## stannite SnMnCu₂Se₄ in I4̄2m, biaxial ε_∥ = -1%, (001) plane
r2SCAN results
wavenumber of the lowest-lying optical phonon at the Brillouin zone centre (negative if imaginary): 54.24 cm⁻¹

## CdHe2HfF6 in Fm-3m
HSE06 results
remark: without LO-TO splitting
highest-frequency Γ mode without LO–TO splitting: 646 cm⁻¹

## B20 RuGe, uniaxial [001] strain of -3%, laterally clamped
SOGGA results
wavenumber of the lowest-lying optical phonon at the Brillouin zone centre (negative if imaginary): 120.0 cm⁻¹

## Ta-Au-In compound Ta₂Au₂In in I4/mmm, at the lattice parameters of Ta₂Rh₂In
r2SCAN+SOC results
N(E) within ~0.2 eV of E_F: 0.930 states/eV per atom

## La-Zr compound La₄Zr in R3̄m, pressure: 2 GPa
r2SCAN results
wavenumber of the lowest-lying optical phonon at the Brillouin zone centre (negative if imaginary): 20.36 cm⁻¹

## Zr-V-Ru compound ZrVRu₂ in Fm3̄m
PBEsol results
bulk modulus B: 226 GPa

## AlIn₂AsSb₂ in P3m1, +2% biaxial strain parallel to (0001), zero out-of-plane strain
PBEsol results
total energy per atom referenced to zero strain: 8.540 meV per atom
mean in-plane stress σ_∥ (positive = tensile): 2.142 GPa

## Ti-Pd compound Ti₂Pd₃ in C2/m
LDA results
N(E) within ~0.2 eV of E_F: 1.065 states/eV per atom

## lithium indium gallium sulfide Li₂InGaS₄ in I4̄
PBEsol results
remark: without LO-TO splitting
highest-frequency Γ mode without LO–TO splitting: 391 cm⁻¹

## SiTe2 in I-42d
PBEsol results
c33: 26.64 GPa
c44: 20.92 GPa
ν_H: 0.262
polycrystalline longitudinal sound velocity: 2.485 km/s
isotropic aggregate V_S: 1.411 km/s
Debye temperature (elastic): 146.9 K

## eta-Sn₄Au in Ccce, -0.8% strain applied along the [100] axis
PBEsol results
wavenumber of the lowest-lying optical phonon at the Brillouin zone centre (negative if imaginary): 32.01 cm⁻¹

## Cd2Ga2S5 in P-3m1
LDA results
polycrystalline shear modulus in the Voigt-Reuss-Hill approximation: 23.27 GPa
Hill-averaged Young's modulus: 61.12 GPa
c11: 103.8 GPa
c12: 50.30 GPa
c13: 30.21 GPa

## titanium nitride TiN
r2SCAN+SOC results
calculated bandgap energy: 0.00 eV
measured: band gap 0 eV (rock-salt (B1), a metal, no gap)

## chalcopyrite MgSiP₂ in I4̄2d, +1% strain applied along the [110] axis
AM05 results
average volume per atom: 21.1 Å^3/atom
measured: unstrained MgSiP2 (I-42d): volume 20.65 Å³/atom (diffraction)

## ordered In₀.₅Al₀.₅N in R3̄m, pressure: 5 GPa
PBEsol on HSE06 bands+SOC results
directionally averaged electron mobility at room temperature: 882.6 cm2/V·s
in-plane (basal) electron mobility at room temperature: 839.0 cm2/V·s
μ_e,∥c (300 K): 969.8 cm2/V·s
isotropically averaged hole mobility (T = 300 K): 79.92 cm2/V·s
300 K ab-plane hole mobility μ_h: 56.66 cm2/V·s
μ_h (∥ c, 300 K): 126.5 cm2/V·s

## ordered MgS₀.₂₅Te₀.₇₅ in Cm, biaxial ε_∥ = +1%, (001) plane
rMS-RPBEl results
total energy per atom referenced to zero strain: 0.957 meV per atom
mean in-plane stress σ_∥ (positive = tensile): 0.495 GPa